Compound  Space group  System  Functional  Remark  Result  experimental value
MoTi5  #164  -  HSEsol+SOC  -  V/N 16.1 Å^3/atom  -
CuMgO2  #123  -  OFR2  -  density of states within about 0.2 eV of the Fermi energy 0.173 states/eV per atom; average Fermi velocity 6.577 10⁵ m/s  -
AgAuF6  #148  -  HSE  -  length of lattice vector c 14.93 Å; density 4.841 g/cc; mean nearest-neighbor separation 1.968 Å  a = 5.284, c = 15.045 Å (299 K, synchrotron powder XRD)
InRhIrZr  #119  -  MACE-MPA-0 (machine-learned potential)  -  V/N 17.3 Å^3/atom  -
LiK2Sb  #160  -  WC  -  directionally averaged hole effective mass (harmonic mean) 0.335 m_e  -
AlIn3N4  #160  -  PET-OMAD-S (machine-learned potential)  -  average lattice thermal conductivity at 300 K 48.04 W/(m·K); basal-plane (⊥ c) lattice thermal conductivity at T = 300 K 54.28 W/(m·K); Tr(κL)/3 at 300 K with zero isotopic mass variance 48.37 W/(m·K)  -
SnAu2Ba2SbGe4  #38  -  PET-OMat-S (machine-learned potential)  -  lowest zone-center optical phonon frequency (negative if imaginary) 48.81 cm^-1  -
Ba3Au2Zn2As4  P-3m1  +3% uniaxial strain along [1-100]  GGA-PBEsol  -  computed VBM–CBM gap 0.00 eV  -
HgMn3S2Te2  #156  -  PET-OMat-S (machine-learned potential)  not the ground state  formation energy -0.23 eV atom⁻¹  -
R-Nb2O5  #12  -  r²SCAN  -  V/N 14.0 Å^3/atom  volume 14.64 Å³/atom (diffraction)
AlGaP2  #115  -  r²SCAN  -  unit-cell edge length a 3.865 Å; length of lattice vector c 10.91 Å; density 3.234 g/cc; mean nearest-neighbor separation 2.364 Å; minimum first-shell coordination distance d_min of Ga 2.362 Å; largest Ga–ligand distance in the first coordination shell 2.366 Å  -
Co2ScCSi  #42  -  BEEF-vdW  -  density of states within about 0.4 eV of the Fermi energy 0.573 states/eV per atom  -
Ni2RhZr3  #123  -  HSE  -  formation energy -0.51 eV atom⁻¹  -
Sc2As2STe5  #160  -  rVV10  -  lowest zone-center optical phonon frequency (negative if imaginary) 21.88 cm^-1  -
Zn3CdSe2Te2  #8  (001) biaxial strain, ε∥ = +3.6%, ε⊥ = 0  r²SCAN  without LO-TO splitting  highest Γ-point phonon frequency 182 cm^-1  -
BiFr2P2  #69  -  HSE  -  V/N 44.2 Å^3/atom  -